Computed values

Task: estimate the r²SCAN, averaged at 300 K result for tetragonal Sr<sub>6</sub>Si<sub>2</sub>NH (I4/m, #87).
Answer: average effective mass of holes 0.34 m₀

Q: What does r²SCAN+rVV10 give for rhombohedral Sr<sub>3</sub>Ag<sub>4</sub>Te (R-3m, #166)?
A: The net magnetization is 0.00 μB per atom.

Q: What does a learned potential, quasi-harmonic to first order, on a structure that the potential relaxed and DFT didn't give for hexagonal Sc<sub>2</sub>NbSn<sub>2</sub>B<sub>4</sub> (P-6m2, #187)?
A: The average linear thermal expansion coefficient at 300 K (machine-learning potential) is 8.3 ppm/°C, the average linear CTE (300–1000 K, MLIP) is 9.6 ppm/°C, the thermodynamic Grüneisen parameter at 300 K computed with a machine-learned interatomic potential is 1.46, the thermal pressure coefficient at 300 K from a machine-learning potential is 3.27 MPa/K, the a-axis CTE at 300 K (MLIP) is 6.7 ppm/°C and the linear thermal expansion coefficient along the b axis at 300 K from a machine-learned potential is 6.7 ppm/°C.

Q: What does r²SCAN+rVV10 give for triclinic Cs<sub>2</sub>BaHg<sub>2</sub>F<sub>4</sub> (P-1, #2)?
A: The computed electronic band gap is 1.64 eV.

Q: What does r²SCAN, of the electrons alone, at long wavelengths give for trigonal LiCaAcN<sub>2</sub> (P3m1, #156)?
A: The optical anisotropy Δn is 0.123 and the refractive index is 2.499.

Q: What does r²SCAN+rVV10 give for tetragonal Cs<sub>2</sub>SrH<sub>2</sub>F<sub>2</sub> (I4/mmm, #139)?
A: The crystal density is 3.95 g/cc, the energy above the convex hull of competing phases is 66 meV per atom and the cohesive energy is 3.36 eV/atom.

Task: estimate the PBE result for LaAgAuTl (F-43m).
Answer: net magnetization 0.00 μB per atom

Task: estimate the HSE06 result for trigonal SbTeI (antimony telluroiodide) (P3m1, #156).
Answer: computed lowest direct bandgap 1.24 eV

Task: estimate the linear response in PBEsol result for cubic Y<sub>3</sub>MgN (Pm-3m, #221).
Answer: λ 0.33

Q: What does PBEsol give for NiAs-type rhodium monotelluride (compare: structure)?
A: The V<sub>0</sub> (PBEsol) is 19.48 Å³/atom and the PBEsol formation enthalpy ΔH<sub>f</sub> at 0 K is -0.324 eV/atom.
As measured, it has a volume of 19.51 Å³/atom (diffraction).

Task: estimate the linear response in r²SCAN result for cubic MoH<sub>2</sub> (molybdenum dihydride) (Fm-3m, #225).
Answer: electron-phonon coupling constant λ (r2SCAN) 0.98

Task: estimate the r2SCAN result for orthorhombic Ba<sub>2</sub>CaTi<sub>3</sub>O<sub>9</sub> (Pmm2, #25).
Answer: crystal density 5.30 g/cc, energy above the convex hull of competing phases 22 meV per atom and cohesive energy 6.45 eV/atom